Computed values

We ran r2SCANh on Na₂MnF₆ in No. 162 (collinear AFM, moments changing sign from one (0001) plane to the next) and found that its average volume per atom is 12.2 Å³/atom.
We ran PBE0 on GdBi₂O₄Cl in No. 123 and found that its average volume per atom is 17.0 Å³/atom. Experimentally, it has a volume of 16.75 Å³/atom (diffraction).
We ran rev-vdW-DF2 on SnC₂O₄ in No. 15 (-1.5% (001) biaxial strain) and found that its average volume per atom is 13.3 Å³/atom.
When Cd₆BeS₃Te₄ in No. 160 (at 4 gigapascals) is calculated with PBEsol, the average volume per atom is 26.4 Å³/atom.